Task: estimate the r2SCAN0 result for Na3Ag3Sb2 (R-3m) (-1% uniaxial strain along [0001]).
Answer: volume 26.0 A^3/atom

Task: estimate the r2SCAN result for rhombohedral CdZn3Se4 (R3m) (-2.4% (11-20) biaxial strain).
Answer: volume 23.5 A^3/atom

Task: estimate the HSE06 result for tetragonal Au2AlGaS4 (I-4).
Answer: volume 21.0 A^3/atom

Experimentally, LiCl (Fm-3m) has a volume of 17.00 Å³/atom (diffraction).
Q: What does PET-OMAD-S (machine-learned potential) give for rocksalt lithium chloride?
A: The volume is 16.2 A^3/atom.

Task: estimate the OFR2 result for rhombohedral Pd5Pb (R32).
Answer: volume 15.9 A^3/atom

Task: estimate the AM05 result for hexagonal Sr2NiCuP2 (P-6m2).
Answer: volume 19.8 A^3/atom

Measurements on LaTaO4 (Cmc21) find a volume of 13.70 Å³/atom (diffraction).
Task: estimate the PET-OMat-S (machine-learned potential) result for tetragonal lanthanum orthotantalate (LaTaO4) (I41/a).
Answer: volume 14.4 A^3/atom

Task: estimate the HSE06 result for cubic Co2FeSi (Fm-3m) (+1.5% (001) biaxial strain).
Answer: volume 11.3 A^3/atom

Task: estimate the r2SCAN+rVV10 result for monoclinic SrBi2O4 (C2/m) (uniaxial strain ∥ [001]: +1%).
Answer: volume 17.9 A^3/atom

Q: What does PET-OMat-S+D3(BJ) (machine-learned potential) give for tetragonal CuIn3P2Te2 (P-4m2)?
A: The volume is 27.6 A^3/atom.

Q: What does LDA give for cubic PtIn4 (Pm-3m)?
A: The volume is 27.0 A^3/atom.

Q: What does LDA give for LiAgB2S4 (I-4)?
A: The volume is 14.7 A^3/atom.

Q: What does HSE06 give for cubic CdZrCu4 (F-43m)?
A: The volume is 14.6 A^3/atom.

Task: estimate the r2SCAN result for tetragonal LaZrAs (P4/nmm).
Answer: volume 24.9 A^3/atom

Task: estimate the PBEsol result for rhombohedral Rh4Sb3AsSe4 (R3).
Answer: volume 19.0 A^3/atom

Task: estimate the HSE06 result for AuNa2Ag (I-4m2).
Answer: volume 20.9 A^3/atom

Q: What does HSE06 give for orthorhombic AlB3P2As2 (Cmm2)?
A: The volume is 14.8 A^3/atom.

Task: estimate the r2SCAN+D3(BJ) result for 2H-niobium disulphide (uniaxial strain ∥ [11-20]: +1%).
Answer: volume 19.3 A^3/atom

Task: estimate the PBEsol result for tetragonal VFe2Cu (I-4m2) (remark: doubtful).
Answer: volume 11.2 A^3/atom

Q: What does MACE-MPA-0 (machine-learned potential) give for HfMnRu2 (P4/mmm)?
A: The volume is 15.2 A^3/atom.

Task: estimate the PBEsol result for orthorhombic Ca4Au4AsP3 (Imm2).
Answer: volume 20.6 A^3/atom

Task: estimate the OFR2 result for orthorhombic V2NiPt2Pd (Pmm2).
Answer: volume 13.4 A^3/atom

Q: What does HSE06 give for CaGeN (P4/nmm)?
A: The volume is 15.8 A^3/atom.

Q: What does PET-OMat-S (machine-learned potential) give for orthorhombic SrAg2GaGe (Imm2)?
A: The volume is 22.5 A^3/atom.